Simulation summary

crystal & space group & case & measured & theory & remark & result \\
\hline
monoclinic Hf₂TaW₆ & C2/m & - & - & PET-OMat-S (machine-learned potential) & - & ΔE_f 0.0 eV/atom \\
NaCP & Cm & at 0.5 GPa & - & hybrid DFT (HSE06) & - & conduction-band effective mass 0.59 m_e \\
monoclinic Ba₂SiTeSe₃ & P2₁/m & - & - & hybrid DFT (HSE06) & - & calculated smallest valence-to-conduction band gap at the same k-point 2.699 eV \\
FeCo4Ga3 & P4/mmm & - & - & DFT (PBEsol) & - & ΔE_f -0.3 eV/atom \\
thiourea (CH₄N₂S) & Pnma & 3 GPa & - & DD-RSH-CAM & - & calculated smallest valence-to-conduction band gap at the same k-point 5.751 eV \\
monoclinic C₁₂H₃₀I₄N₂ & C2/m & - & volume 11.72 Å³/atom (295 K, diffraction) & DFT (r2SCAN) & - & mean atomic volume 12 Å³ per atom \\
monoclinic Bi₃GaS₃Te₃ & Pm & - & - & hybrid DFT (HSE06) & - & calculated band gap 1.1 eV \\
rhombohedral CaInI₃ & R3m & - & - & rVV10 & - & mean atomic volume 46 Å³ per atom \\
6R-tantalum diselenide & - & +1% biaxial strain parallel to (0001), zero out-of-plane strain & - & rVV10 & - & N(E) within ~0.2 eV of E_F 0.682 states/eV per atom; strain energy per atom 2.457 meV per atom; mean biaxial stress (tension positive) 1.711 GPa \\
C7H6FN3O4S2 & P1 & +1.2% biaxial strain in the (001) plane & - & rVV10 & doubtful & harmonic mean of the directional hole effective masses 6.824 m_e \\
cubic Cs₂SiH₆ & Fm3̄m & uniaxial strain ∥ [001]: -2% & - & GAM & doubtful & harmonic mean of the directional hole effective masses 1.913 m_e \\
hexagonal Fe₂GaC & P6̄m2 & - & - & PET-OMat-S (machine-learned potential) & - & ΔE_f -0.1 eV/atom \\